Calculated properties

Formula  Symmetry  System  Functional  Remark  Result  experiment
PbGe  P6_3mc  -  r²SCAN  -  density of states within about 0.2 eV of the Fermi level 0.098 states/eV per atom  -
TaMoN2  Pmm2  -  MACE-MPA-0 (machine-learned potential)  without LO-TO splitting  highest zone-center phonon 568 cm-1  -
L11 NiCu  R-3m  +1.5% uniaxial strain along [0001]  GGA-PBEsol  -  magnetic moment 0.06 μB/atom  -
ZnO  F-43m  -  PBEsol+D3(BJ)  without LO-TO splitting  highest zone-center phonon 428 cm-1  ZnO (P63mc): highest zone-centre phonon = 552 cm⁻¹ (the silent B1 mode, at 10 K, by inelastic neutron scattering, on a single crystal)
SiH  P-3m1  -  PET-MAD-S 1.6+D3(BJ) (machine-learned potential)  -  lowest optical phonon at the zone centre (negative if imaginary) 397.5 cm⁻¹  -
Nb3Co3Ge2Si  P-62m  -1% isotropic strain within the (10-10) plane  PET-OMat-S (machine-learned potential)  -  volume 14.0 Å³/atom  -
anti-K2NiF4-type Ca4Sb2O  -  -  GGA-PBE  -  hole mass (harmonic mean over directions) 0.263 m_e  -
MnSe  R-3m  +1% isotropic strain within the (0001) plane  WC  -  largest spin moment on one atom 4.196 μB  -
cubic PbHfO3  -  at a pressure of 16 GPa  GGA-PBEsol  -  lattice constant a 4.006 Å; density 11.20 g/cm³; mean distance to the nearest neighbour 2.169 Å; shortest distance from O to its first shell of neighbours 2.003 Å; longest distance from O to its first shell of neighbours 2.003 Å; change in volume -7.209 %  -
TiVI6  P-31m  uniaxial ε_[0001] = +1%, ε_⊥ = 0  LDA (VWN)  -  density of states within about 0.2 eV of the Fermi level 0.740 states/eV per atom; spin polarisation near the Fermi level 65.96 %; largest spin moment on one atom 2.080 μB  -
CoPt3Si8  Pmmm  -  RPBE  -  theoretical band gap 0.00 eV  -
VPO3  -  atomically thin sheet  GGA-PBEsol  doubtful  mean distance to the nearest neighbour 1.664 Å; height between the outermost atoms 2.843 Å; lattice constant a 4.647 Å; mean distance from the V site to its 6 nearest neighbours 2.119 Å  -